formula & space group & case & expt. & method & remark & result \\
\hline
ordered Ge0.125Si0.875 & Pmn21 & In dopant on a Ge site, 1 out of 4 & - & r2SCAN & - & unit-cell parameter a 3.855 Å; lattice constant b 15.58 Å; c-axis length 5.515 Å; average distance from the dopant site to its 4 nearest neighbors 2.553 Å; relative variation of the volume per atom 1.503 % \\
B20 NiSi & P213 & Sn dopant on a Si site, doped with 12.5% tin & - & r2SCAN & - & unit-cell parameter a 4.552 Å; average distance from the dopant site to its 7 nearest neighbors 2.565 Å; relative variation of the volume per atom 5.938 % \\
TaW4N5 & Cm & Sb dopant on a W site (site 1 of 2), 1 out of 12 & - & r2SCAN & - & unit-cell parameter a 5.194 Å; lattice constant b 14.13 Å; c-axis length 3.114 Å; relative variation of the volume per atom 9.131 % \\
Sc3CP & Cmcm & N dopant on a C site, 1 out of 6 & - & r2SCAN & - & unit-cell parameter a 3.514 Å; lattice constant b 11.04 Å; c-axis length 8.508 Å; average distance from the dopant site to its 6 nearest neighbors 2.274 Å; relative variation of the volume per atom -0.856 % \\
alpha-V2O5 & Pmmn & - & a = 3.571, b = 11.544, c = 4.383 Å (diffraction, on the paper's own axes), density = 3.357 g/cm³ (rhombic, 291 K) & HSE06+D3 & - & unit-cell parameter a 3.539 Å; lattice constant b 11.39 Å; c-axis length 4.497 Å; density ρ 3.330 g cm⁻³; mean nearest-neighbor separation 1.679 Å; avg. distance from V to its 5 NNs 1.814 Å \\
Nb2C & P-3m1 & Ga substituting for Nb, 1 in 18 & - & r2SCAN & - & unit-cell parameter a 3.129 Å; c-axis length 4.976 Å; average distance from the dopant site to its 3 nearest neighbors 2.427 Å; relative variation of the volume per atom -0.356 % \\
NbW3S3Se5 & P3m1 & P dopant on a S site (site 1 of 3), 1 out of 9 & - & r²SCAN+D3(BJ) & - & unit-cell parameter a 3.297 Å; c-axis length 25.28 Å; average distance from the dopant site to its 3 nearest neighbors 2.411 Å; relative variation of the volume per atom -0.072 % \\
RuRh2Pd & P4/mmm & Au dopant on a Ru site, 1 out of 8 & - & r2SCAN & - & unit-cell parameter a 2.705 Å; c-axis length 7.695 Å; average distance from the dopant site to its 12 nearest neighbors 2.716 Å; relative variation of the volume per atom 0.878 % \\
PrPd2Si2 & I4/mmm & Li dopant on a Pd site, doped with 25% lithium & - & PBEsol & not the ground state; doubtful: the run may have ended in a false, metastable or unconverged electronic or spin state & unit-cell parameter a 4.117 Å; c-axis length 10.09 Å; relative variation of the volume per atom 0.041 % \\
SrSi2 & R-3m & Ba dopant on a Sr site, 1 out of 8 & - & PBEsol & - & unit-cell parameter a 3.940 Å; c-axis length 31.82 Å; average distance from the dopant site to its 7 nearest neighbors 3.244 Å; relative variation of the volume per atom 1.264 % \\
Pd3AgSe6 & R3 & Te dopant on a Se site (site 1 of 2), 1 out of 24 & - & r2SCAN & - & unit-cell parameter a 6.579 Å; c-axis length 16.97 Å; average distance from the dopant site to its 4 nearest neighbors 2.694 Å; relative variation of the volume per atom 0.879 % \\
NiCu6Al & P4/mmm & Ag dopant on a Cu site (next to 2 Al, 8 Cu and 2 Ni), 1 out of 24 & - & r2SCAN & - & unit-cell parameter a 3.635 Å; c-axis length 7.118 Å; average distance from the dopant site to its 12 nearest neighbors 2.609 Å; relative variation of the volume per atom 1.671 % \\
Zr3PbO8 & I-42m & - & - & HSE06 & - & unit-cell parameter a 5.121 Å; c-axis length 10.62 Å \\
Hf6MnAs2 & P-62m & - & - & PBEsol & - & unit-cell parameter a 7.376 Å; c-axis length 3.501 Å; density ρ 12.84 g cm⁻³; mean nearest-neighbor separation 2.699 Å; avg. distance from As to its 9 NNs 2.834 Å \\
ordered HfS1.25Te0.75 & Pm & - & - & r²SCAN+D3(BJ) & - & unit-cell parameter a 6.473 Å; lattice constant b 3.759 Å; c-axis length 12.80 Å \\
W2STe3 & Pmn21 & - & - & r²SCAN+rVV10 & - & unit-cell parameter a 3.436 Å; lattice constant b 14.19 Å; c-axis length 5.922 Å \\
1T-ZrTe2 & P-3m1 & - & a = 3.95, c = 6.63 Å (octahedral, metal-rich sample) & r²SCAN+rVV10 & - & unit-cell parameter a 3.990 Å; c-axis length 6.718 Å \\
Ti3SnC & P4/mbm & - & - & r2SCAN & - & unit-cell parameter a 5.936 Å; c-axis length 4.298 Å; density ρ 6.017 g cm⁻³; mean nearest-neighbor separation 2.268 Å; shortest interatomic distance d_min 2.109 Å \\
Ag3AsO4 & P-43n & Cu dopant on an As site, 1 out of 4 & - & r2SCAN & - & unit-cell parameter a 6.094 Å; average distance from the dopant site to its 4 nearest neighbors 1.855 Å; relative variation of the volume per atom -2.224 % \\
Ni2AuSn4 & C2/m & - & - & r2SCAN & - & unit-cell parameter a 7.347 Å; lattice constant b 4.239 Å; c-axis length 9.206 Å; density ρ 9.485 g cm⁻³; mean nearest-neighbor separation 2.640 Å; avg. distance from Au to its 8 NNs 2.813 Å \\
beta-WSi2 & - & Sn dopant on a Si site, doped with 2.78% tin & - & r2SCAN & - & unit-cell parameter a 4.601 Å; c-axis length 6.636 Å; average distance from the dopant site to its 10 nearest neighbors 2.702 Å; relative variation of the volume per atom 1.315 % \\
Ta5Si3 & Fmmm & Al substituting for Si (10-fold site), 1 in 12 & - & r2SCAN & - & unit-cell parameter a 9.253 Å; lattice constant b 9.255 Å; c-axis length 11.88 Å; average distance from the dopant site to its 10 nearest neighbors 2.793 Å; relative variation of the volume per atom 0.636 % \\
Y2Pd5Si2 & P4/mmm & Bi substituting for Si, 1 in 8 & - & r2SCAN & - & unit-cell parameter a 4.194 Å; c-axis length 8.982 Å; average distance from the dopant site to its 5 nearest neighbors 2.687 Å; relative variation of the volume per atom 2.920 % \\
ordered ZnS0.25Se0.5Te0.25 & I-4 & - & - & r2SCAN & - & unit-cell parameter a 5.713 Å; c-axis length 11.39 Å \\
ordered Sc0.5Al0.5N & P2/m & Si dopant on an Al site (site 1 of 3), 1 out of 8 & - & r2SCAN & - & unit-cell parameter a 5.309 Å; lattice constant b 3.020 Å; c-axis length 10.12 Å; average distance from the dopant site to its 6 nearest neighbors 2.063 Å; relative variation of the volume per atom 0.906 % \\
Bi4Ta2O11 & P-1 & Se dopant on an O site (site 4 of 11), 1 out of 22 & - & HSE06 & - & unit-cell parameter a 6.831 Å; lattice constant b 7.707 Å; c-axis length 9.951 Å; average distance from the impurity site to its closest neighbour 2.599 Å; relative variation of the volume per atom 2.969 % \\
ordered Ge2.5Si2.5C & P1 & P dopant on a Si site (site 5 of 5), 1 out of 10 & - & r2SCAN & - & unit-cell parameter a 3.869 Å; lattice constant b 6.281 Å; c-axis length 9.688 Å; average distance from the dopant site to its 3 nearest neighbors 2.041 Å; relative variation of the volume per atom 3.021 % \\
TiVRu & I4mm & W dopant on a Ti site, 1 out of 9 & - & r2SCAN & - & unit-cell parameter a 3.012 Å; c-axis length 9.327 Å; average distance from the dopant site to its 14 nearest neighbors 2.820 Å; relative variation of the volume per atom -0.088 % \\
ScSbTe & I4/mmm & Se dopant on a Te site, 1 out of 10 & - & r2SCAN & - & unit-cell parameter a 4.159 Å; c-axis length 17.72 Å; average distance from the dopant site to its 5 nearest neighbors 2.944 Å; relative variation of the volume per atom -0.925 % \\
ErTl & Pm-3m & - & a = 3.715 Å (diffraction) & PBEsol & - & unit-cell parameter a 3.762 Å; density ρ 11.59 g cm⁻³; mean nearest-neighbor separation 3.258 Å; shortest interatomic distance d_min 3.258 Å \\
Rb2NiAs2 & C2/c & Au dopant on a Ni site, 1 out of 6 & - & r2SCAN & - & unit-cell parameter a 6.878 Å; lattice constant b 14.41 Å; c-axis length 5.937 Å; average distance from the dopant site to its 4 nearest neighbors 2.600 Å; relative variation of the volume per atom 1.331 % \\
Nb4N5 & I4/m & P dopant on a N site (4-fold site), doped with 5% phosphorus & - & r2SCAN & - & unit-cell parameter a 6.985 Å; c-axis length 4.274 Å; average distance from the dopant site to its 4 nearest neighbors 2.320 Å; relative variation of the volume per atom 2.893 % \\